Q: What does HSE06 hybrid DFT give for Al2 Ge1 O5 (I4₁/amd)?
A: The calculated band-gap energy is 5.87 eV.

Task: estimate the r²SCANh result for As1 O5 Ta1 (C2).
Answer: calculated band-gap energy 4.92 eV

Task: estimate the HSE06 hybrid DFT result for Pa1 Sb1 Te1 Th1 (P4/nmm).
Answer: calculated band-gap energy 0.00 eV

Task: estimate the DD-r²SCANH with spin-orbit coupling result for Hf1 Li1 Rh1 Sn1 (F4̄3m).
Answer: calculated band-gap energy 1.71 eV

Q: What does HSE06 hybrid DFT give for CuTiNbO5 (P21)?
A: The calculated band-gap energy is 2.52 eV.

Q: What does HSE06 hybrid DFT give for O20 Sb1 V7 (P4/n)?
A: The calculated band-gap energy is 2.25 eV.

Task: estimate the HSE06 hybrid DFT result for B6 Ca1 Cr1 Na2 P12 Re2 (Cm).
Answer: calculated band-gap energy 1.08 eV

Q: What does PBE0 give for Ac1 Nb1 O6 Zr1 (Pna2₁)?
A: The calculated band-gap energy is 5.72 eV.

Task: estimate the HSE06 hybrid DFT result for Mo10 Pb1 Re2 S10 Se6 Th1 (P1̄).
Answer: calculated band-gap energy 1.44 eV

Q: What does HSE06 hybrid DFT give for 8H-SiC?
A: The calculated band-gap energy is 2.65 eV.
In experiments on it, the band gap is 2.86 eV (8H, indirect, exciton gap).

Q: What does HSE06 hybrid DFT give for O4 Sn2 Ti1 (P4₂/mbc)?
A: The calculated band-gap energy is 2.05 eV.
In the lab, it shows an optical gap of 1.5 eV (roughly, the onset of the photovoltage, at an unstated temperature, by surface photovoltage spectroscopy, on a powder).

Task: estimate the HSE06 hybrid DFT result for half-Heusler ScPdBi.
Answer: calculated band-gap energy 0.35 eV

Q: What does HSE06 hybrid DFT give for HgTiO3 (R-3)?
A: The calculated band-gap energy is 3.01 eV.

Task: estimate the r²SCAN+rVV10 result for CuC2N3 (Cmcm).
Answer: calculated band-gap energy 2.29 eV

Task: estimate the HSE06 hybrid DFT result for KGaSi7Te12 (P1).
Answer: calculated band-gap energy 2.47 eV

Q: What does HSE06 hybrid DFT give for Lu₃Ga₅O₁₂ garnet?
A: The calculated band-gap energy is 5.21 eV.
Measurements on it find an optical gap of 5.53 eV (295 K, absorption onset).